DD-RSH-CAM run on AlB3N4 (P-43m, cubic) finished: theoretical band gap = 5.83 eV
HSE06 run on BiSbIn2O6 (Pmn2_1, orthorhombic) finished: theoretical band gap = 3.13 eV
r2SCAN+D3(BJ) run on ZrSeS (Cm, monoclinic) finished: theoretical band gap = 0.86 eV [expt.: ZrSeS (alloy, P-3m1): band gap 1.32 eV (optical absorption)]
LDA run on MgCdHg3S5 (R3m, rhombohedral) (remark: doubtful: the gap is so narrow that the bands may be crossed or inverted) finished: theoretical band gap = 0.11 eV
PBEsol run on MoAs2 (C2/m, monoclinic), biaxially strained by +1.6% in the (001) plane, cell otherwise fixed finished: theoretical band gap = 0.00 eV [expt.: unstrained MoAs2 (C2/m): band gap 0 eV (a metal, no gap)]
HSE06 run on BeS (P4_2/mnm, tetragonal) finished: theoretical band gap = 4.31 eV [expt.: BeS (F-43m): band gap 5.5 eV]
vdW-DF-cx run on Y2AgAuS4 (Pm, monoclinic) finished: theoretical band gap = 1.30 eV
HSE06 run on BaCd2AuZn (I4mm) finished: theoretical band gap = 0.00 eV
B1WC run on Ba2LaTaO6 (R-3, rhombohedral), (10-10) biaxial strain, ε = -1.2% finished: theoretical band gap = 4.96 eV
BEEF-vdW run on Ca2Pd4SiGeSb2 (Amm2, orthorhombic), using the Ca2Pd4SiGeAs2 cell parameters finished: theoretical band gap = 0.00 eV
HSE06 run on K2H6GeO6 (R-3) finished: theoretical band gap = 6.23 eV
HSE06 run on Sc2O2Se (P-3m1, trigonal) finished: theoretical band gap = 2.17 eV
DSH run on PbMg3SeTe3 (P3m1) finished: theoretical band gap = 2.37 eV
B1WC run on Cs2Na2PoTe (Imma, orthorhombic) finished: theoretical band gap = 2.48 eV
RS-DDH run on GaAl2N3 (I-4m2), at 6 GPa finished: theoretical band gap = 4.93 eV [expt.: GaAl2N3 (alloy, P63mc): band gap 4.87 eV (film, optical transmittance and reflectance)]
PBEsol run on La2InSi (Fm-3m, cubic), using the La2InGa cell parameters finished: theoretical band gap = 0.00 eV
HSE06 run on zircon-type ScVO4 (I41/amd) finished: theoretical band gap = 4.12 eV [expt.: optical gap 3.49 eV (77 K, lowest band of the luminescence excitation spectrum)]
HSE06 run on Pd3Ag (Pmm2, orthorhombic) finished: theoretical band gap = 0.00 eV
r2SCAN run on LaAuSn (P6_3mc, hexagonal), (0001) biaxial strain, ε = -2% finished: theoretical band gap = 0.00 eV
HSE06 run on YSc2AlN4 (R-3m), +1.6% biaxial strain in the (10-10) plane finished: theoretical band gap = 1.20 eV
PBEsol run on NiAu3 (I4/mmm, tetragonal) finished: theoretical band gap = 0.00 eV
HSE12s run on ZrV3P2 (I4mm, tetragonal) finished: theoretical band gap = 0.00 eV
MS-B86bl run on YScF6 (Fm-3m, cubic), using the YGaF6 cell parameters finished: theoretical band gap = 7.78 eV
LDA run on Y3Co2Ga (P4/mmm) finished: theoretical band gap = 0.00 eV
DD-PBE0 run on brownmillerite Sr2In2O5 (Ima2), -2.4% biaxial strain in the (100) plane finished: theoretical band gap = 2.99 eV
DSH+SOC run on SrCaGaSbO6 (I-4, tetragonal) finished: theoretical band gap = 5.08 eV
HSE06 run on CsAgHfF6 (P312) finished: theoretical band gap = 5.46 eV
HSE06 run on Hf4GaPbAs6 (I-42m, tetragonal) finished: theoretical band gap = 0.00 eV
LDA run on V4Ru6ZnIn (I4/mmm, tetragonal) finished: theoretical band gap = 0.00 eV
optPBE-vdW run on GeBiSe3 (P-31m, trigonal) finished: theoretical band gap = 0.32 eV
HSEsol run on Heusler MnCo2Sb (Fm-3m) finished: theoretical band gap = 0.00 eV
r2SCAN+D4 run on MgCd6O7 (Imm2) finished: theoretical band gap = 0.37 eV